First-principles data

- anatase TiO2 [No. 141], +2.4% uniaxial strain parallel to [001]: Buckingham (force field) (remark: without LO-TO splitting) highest zone-center phonon 831 cm-1 [observed: unstrained TiO2 (anatase, I41/amd): highest zone-centre phonon = 639 cm⁻¹ (powder, Raman)]